Relaxed structures from a DFT study of Fe on C's site in C (Fd-3m)

They can include metastable forms, forms that only their symmetry keeps from distorting, and reference structures, such as a clean host or a free molecule. Many lattices were held, and may come from another functional.

A supercell with the defect (63 C and 1 Fe atoms, charge +1, net moment 1 μB), relaxed in r2SCAN:
64
Lattice="0 0 7.1222 0 -7.1222 0 7.1222 0 0" pbc="T T T"
Fe 0.445 -6.677 0.445
C 4.006 -6.677 0.445
C 2.25 -4.87 0.441
C 5.763 -4.87 0.449
C 0.445 -3.116 0.445
C 4.006 -3.116 0.445
C 2.25 -1.363 0.449
C 5.763 -1.363 0.441
C 3.121 -5.787 1.333
C 1.336 -3.998 1.336
C 4.88 -3.989 1.338
C 3.133 -2.243 1.338
C 6.677 -2.235 1.336
C 4.891 -0.446 1.333
C 6.561 -5.662 1.451
C 1.451 -0.571 1.451
C 2.244 -6.678 2.244
C 5.768 -6.677 2.244
C 0.441 -4.87 2.25
C 4.003 -4.895 2.227
C 2.229 -3.12 2.229
C 5.784 -3.113 2.229
C 0.449 -1.363 2.25
C 4.01 -1.338 2.227
C 1.333 -5.787 3.122
C 4.883 -5.784 3.13
C 3.116 -4.008 3.116
C 6.674 -3.989 3.133
C 1.338 -2.243 3.133
C 4.897 -2.225 3.116
C 3.13 -0.448 3.13
C 6.679 -0.446 3.122
C 0.445 -6.677 4.006
C 4.006 -6.677 4.006
C 2.227 -4.895 4.003
C 5.785 -4.895 4.01
C 0.445 -3.116 4.006
C 4.006 -3.116 4.006
C 2.227 -1.338 4.01
C 5.785 -1.338 4.003
C 3.13 -5.784 4.883
C 6.679 -5.787 4.891
C 1.338 -3.989 4.88
C 4.897 -4.008 4.897
C 3.116 -2.225 4.897
C 6.674 -2.243 4.88
C 1.333 -0.446 4.891
C 4.883 -0.448 4.883
C 2.244 -6.677 5.769
C 5.768 -6.678 5.769
C 0.449 -4.87 5.763
C 4.01 -4.895 5.785
C 2.229 -3.113 5.784
C 5.784 -3.12 5.784
C 0.441 -1.363 5.763
C 4.003 -1.338 5.785
C 1.451 -5.662 6.561
C 6.561 -0.571 6.561
C 4.891 -5.787 6.679
C 3.133 -3.989 6.674
C 6.677 -3.998 6.677
C 1.336 -2.235 6.677
C 4.88 -2.243 6.674
C 3.121 -0.446 6.679

A supercell with the defect (215 C and 1 Fe atoms, charge +1, net moment 1 μB), relaxed in r2SCAN:
216
Lattice="0 0 10.6834 0 -10.6834 0 10.6834 0 0" pbc="T T T"
Fe 0.449 -10.244 0.441
C 4.011 -10.238 0.445
C 7.563 -10.238 0.445
C 5.787 -8.456 0.445
C 2.253 -8.425 0.441
C 9.321 -8.426 0.45
C 0.445 -6.669 0.445
C 4.018 -6.666 0.445
C 7.556 -6.666 0.446
C 2.228 -4.897 0.445
C 5.787 -4.897 0.446
C 9.345 -4.897 0.445
C 0.445 -3.124 0.445
C 4.018 -3.128 0.446
C 7.556 -3.128 0.445
C 9.32 -1.367 0.441
C 5.787 -1.337 0.445
C 2.254 -1.368 0.451
C 3.126 -9.347 1.333
C 6.674 -9.346 1.337
C 1.336 -7.552 1.337
C 4.899 -7.564 1.336
C 8.434 -7.542 1.34
C 3.12 -5.783 1.336
C 6.672 -5.782 1.336
C 10.236 -5.782 1.338
C 1.337 -4.011 1.338
C 4.902 -4.011 1.336
C 8.454 -4.009 1.336
C 3.14 -2.252 1.341
C 6.674 -2.229 1.336
C 10.238 -2.241 1.336
C 4.9 -0.447 1.337
C 8.448 -0.446 1.334
C 10.124 -9.222 1.45
C 1.455 -0.574 1.457
C 2.247 -10.239 2.248
C 5.787 -10.238 2.227
C 9.327 -10.236 2.247
C 4.009 -8.456 2.227
C 7.559 -8.452 2.23
C 2.228 -6.672 2.228
C 5.786 -6.675 2.227
C 9.343 -6.666 2.231
C 0.445 -4.897 2.228
C 4.01 -4.898 2.228
C 7.565 -4.896 2.228
C 2.232 -3.128 2.231
C 5.788 -3.118 2.227
C 9.346 -3.121 2.228
C 4.016 -1.341 2.23
C 7.564 -1.337 2.227
C 0.44 -8.426 2.253
C 0.45 -1.367 2.254
C 1.333 -9.346 3.126
C 4.899 -9.347 3.119
C 8.438 -9.342 3.136
C 3.116 -7.567 3.116
C 6.673 -7.564 3.12
C 10.233 -7.542 3.14
C 1.336 -5.783 3.12
C 4.897 -5.787 3.117
C 8.454 -5.782 3.12
C 3.12 -4.012 3.12
C 6.677 -4.006 3.117
C 10.237 -4.009 3.12
C 1.341 -2.252 3.141
C 4.901 -2.229 3.12
C 8.457 -2.226 3.116
C 3.137 -0.451 3.137
C 6.675 -0.445 3.119
C 10.24 -0.446 3.126
C 0.445 -10.238 4.011
C 4.015 -10.238 4.015
C 7.559 -10.238 4.015
C 2.227 -8.456 4.009
C 5.786 -8.456 4.008
C 9.344 -8.452 4.015
C 0.445 -6.666 4.017
C 4.007 -6.677 4.007
C 7.565 -6.675 4.008
C 2.228 -4.898 4.009
C 5.787 -4.897 4.007
C 9.346 -4.896 4.009
C 0.445 -3.128 4.017
C 4.009 -3.118 4.008
C 7.567 -3.116 4.007
C 2.23 -1.341 4.016
C 5.788 -1.337 4.008
C 9.347 -1.337 4.009
C 3.118 -9.347 4.899
C 6.673 -9.347 4.9
C 10.237 -9.346 4.9
C 1.336 -7.564 4.899
C 4.897 -7.566 4.897
C 8.454 -7.564 4.901
C 3.117 -5.787 4.897
C 6.676 -5.786 4.898
C 10.237 -5.782 4.902
C 1.337 -4.011 4.902
C 4.898 -4.007 4.898
C 8.456 -4.006 4.897
C 3.12 -2.229 4.901
C 6.677 -2.227 4.897
C 10.238 -2.229 4.899
C 1.337 -0.447 4.9
C 4.901 -0.446 4.901
C 8.455 -0.445 4.899
C 2.228 -10.238 5.787
C 5.787 -10.238 5.787
C 9.346 -10.238 5.787
C 0.445 -8.456 5.787
C 4.009 -8.456 5.786
C 7.565 -8.456 5.788
C 2.228 -6.675 5.785
C 5.787 -6.676 5.787
C 9.346 -6.675 5.788
C 0.445 -4.897 5.787
C 4.007 -4.897 5.787
C 7.566 -4.897 5.787
C 2.228 -3.118 5.788
C 5.787 -3.117 5.787
C 9.346 -3.118 5.785
C 0.445 -1.337 5.787
C 4.009 -1.337 5.788
C 7.565 -1.337 5.785
C 1.337 -9.346 6.674
C 4.9 -9.347 6.673
C 8.455 -9.347 6.675
C 3.12 -7.564 6.673
C 6.677 -7.566 6.677
C 10.238 -7.564 6.675
C 1.337 -5.782 6.672
C 4.897 -5.786 6.676
C 8.456 -5.787 6.677
C 3.117 -4.006 6.677
C 6.676 -4.007 6.676
C 10.237 -4.011 6.672
C 1.335 -2.229 6.675
C 4.896 -2.227 6.677
C 8.454 -2.229 6.672
C 3.118 -0.445 6.675
C 6.673 -0.446 6.673
C 10.236 -0.447 6.674
C 0.445 -10.238 7.563
C 4.015 -10.238 7.559
C 7.558 -10.238 7.558
C 2.23 -8.452 7.558
C 5.788 -8.456 7.565
C 9.347 -8.456 7.564
C 0.445 -6.666 7.556
C 4.008 -6.675 7.565
C 7.567 -6.677 7.567
C 2.228 -4.895 7.564
C 5.787 -4.897 7.566
C 9.346 -4.898 7.564
C 0.445 -3.128 7.556
C 4.007 -3.116 7.567
C 7.565 -3.118 7.565
C 2.227 -1.337 7.565
C 5.785 -1.337 7.565
C 9.344 -1.341 7.558
C 3.136 -9.342 8.438
C 10.24 -9.347 8.448
C 1.341 -7.541 8.433
C 10.233 -2.252 8.433
C 8.437 -0.451 8.437
C 1.333 -0.446 8.448
C 6.675 -9.347 8.455
C 4.901 -7.564 8.454
C 8.457 -7.567 8.458
C 3.12 -5.781 8.454
C 6.677 -5.787 8.456
C 10.237 -5.783 8.454
C 1.336 -4.009 8.454
C 4.897 -4.006 8.456
C 8.453 -4.012 8.453
C 3.116 -2.226 8.458
C 6.672 -2.229 8.454
C 4.898 -0.445 8.455
C 2.247 -10.236 9.327
C 5.787 -10.238 9.346
C 9.326 -10.239 9.326
C 4.015 -8.452 9.344
C 7.564 -8.456 9.347
C 0.449 -8.425 9.32
C 2.231 -6.665 9.342
C 5.788 -6.675 9.346
C 9.346 -6.672 9.346
C 0.445 -4.897 9.345
C 4.009 -4.895 9.346
C 7.564 -4.898 9.346
C 2.228 -3.121 9.346
C 5.785 -3.118 9.346
C 9.342 -3.128 9.342
C 0.439 -1.368 9.32
C 4.009 -1.337 9.347
C 7.558 -1.341 9.343
C 1.453 -9.216 10.121
C 10.117 -0.574 10.119
C 4.9 -9.346 10.237
C 8.448 -9.346 10.241
C 6.674 -7.564 10.238
C 10.237 -7.552 10.238
C 3.14 -7.541 10.233
C 1.337 -5.782 10.236
C 4.902 -5.782 10.237
C 8.454 -5.783 10.238
C 3.12 -4.009 10.238
C 6.672 -4.011 10.237
C 10.236 -4.011 10.236
C 8.433 -2.252 10.233
C 1.336 -2.241 10.238
C 4.899 -2.229 10.238
C 3.125 -0.446 10.241
C 6.674 -0.447 10.237

A supercell with the defect (63 C and 1 Fe atoms, charge +1, net moment 1 μB), relaxed in HSE06 with r2SCAN's correction to the forces for the k-mesh:
64
Lattice="0 0 7.0868 0 -7.0868 0 7.0868 0 0" pbc="T T T"
Fe 0.445 -6.642 0.442
C 3.987 -6.645 0.442
C 2.24 -4.846 0.439
C 5.734 -4.846 0.446
C 0.444 -3.101 0.442
C 3.987 -3.101 0.442
C 2.24 -1.357 0.445
C 5.734 -1.357 0.44
C 3.105 -5.757 1.328
C 1.328 -3.977 1.33
C 4.855 -3.968 1.332
C 3.116 -2.231 1.332
C 6.642 -2.222 1.33
C 4.866 -0.442 1.328
C 6.525 -5.632 1.448
C 1.445 -0.568 1.446
C 2.234 -6.644 2.232
C 5.739 -6.644 2.233
C 3.984 -4.871 2.216
C 0.44 -4.846 2.239
C 2.218 -3.105 2.217
C 5.756 -3.098 2.217
C 0.446 -1.357 2.238
C 3.99 -1.332 2.215
C 1.326 -5.757 3.107
C 4.857 -5.755 3.115
C 3.099 -3.987 3.101
C 6.64 -3.968 3.118
C 1.33 -2.231 3.118
C 4.871 -2.213 3.101
C 3.113 -0.445 3.115
C 6.645 -0.442 3.107
C 0.444 -6.645 3.985
C 3.987 -6.644 3.985
C 2.217 -4.871 3.982
C 5.757 -4.871 3.989
C 0.444 -3.101 3.986
C 3.987 -3.101 3.985
C 2.217 -1.332 3.988
C 5.757 -1.332 3.983
C 3.114 -5.755 4.859
C 6.645 -5.757 4.868
C 1.331 -3.969 4.856
C 4.871 -3.987 4.873
C 3.1 -2.213 4.873
C 6.641 -2.231 4.857
C 1.326 -0.442 4.867
C 4.858 -0.445 4.859
C 2.236 -6.644 5.737
C 5.74 -6.644 5.739
C 0.447 -4.846 5.733
C 0.441 -1.357 5.733
C 3.99 -4.871 5.755
C 2.219 -3.098 5.754
C 5.756 -3.105 5.754
C 3.984 -1.332 5.756
C 1.447 -5.632 6.525
C 6.526 -0.568 6.528
C 4.866 -5.757 6.647
C 3.116 -3.969 6.642
C 6.643 -3.977 6.644
C 1.328 -2.222 6.644
C 4.855 -2.231 6.642
C 3.105 -0.442 6.647

A supercell with the defect (63 C and 1 Fe atoms, charge +1, net moment 1 μB), relaxed in PBEsol with r2SCAN's correction to the forces for the k-mesh:
64
Lattice="0 0 7.1099 0 -7.1099 0 7.1099 0 0" pbc="T T T"
Fe 0.445 -6.666 0.444
C 4 -6.666 0.444
C 2.246 -4.866 0.443
C 5.755 -4.866 0.444
C 0.445 -3.111 0.444
C 4 -3.111 0.444
C 2.246 -1.357 0.444
C 5.755 -1.357 0.443
C 3.116 -5.776 1.334
C 1.332 -3.992 1.334
C 4.872 -3.983 1.337
C 3.125 -2.237 1.337
C 6.665 -2.228 1.334
C 4.88 -0.443 1.334
C 6.545 -5.657 1.453
C 1.451 -0.563 1.453
C 2.246 -6.667 2.244
C 5.755 -6.666 2.244
C 0.445 -4.866 2.244
C 3.997 -4.887 2.223
C 2.225 -3.114 2.223
C 5.775 -3.108 2.223
C 0.446 -1.357 2.244
C 4.003 -1.336 2.223
C 1.332 -5.776 3.118
C 4.872 -5.773 3.127
C 3.109 -3.999 3.111
C 6.661 -3.983 3.127
C 1.335 -2.237 3.127
C 4.888 -2.221 3.111
C 3.125 -0.447 3.127
C 6.665 -0.443 3.118
C 0.445 -6.666 3.998
C 4 -6.666 3.998
C 2.225 -4.887 3.996
C 5.775 -4.887 4.001
C 0.445 -3.111 3.998
C 4 -3.111 3.998
C 2.225 -1.336 4.001
C 5.775 -1.336 3.996
C 3.125 -5.773 4.873
C 6.665 -5.776 4.882
C 1.335 -3.983 4.873
C 4.888 -3.999 4.889
C 3.109 -2.221 4.889
C 6.661 -2.237 4.873
C 1.332 -0.443 4.882
C 4.872 -0.447 4.873
C 2.246 -6.666 5.753
C 5.755 -6.667 5.753
C 0.446 -4.866 5.753
C 4.003 -4.887 5.774
C 2.225 -3.108 5.774
C 5.775 -3.114 5.774
C 0.445 -1.357 5.753
C 3.997 -1.336 5.774
C 1.451 -5.657 6.547
C 6.545 -0.563 6.547
C 4.88 -5.776 6.667
C 3.125 -3.983 6.663
C 6.665 -3.992 6.667
C 1.332 -2.228 6.667
C 4.872 -2.237 6.663
C 3.116 -0.443 6.667
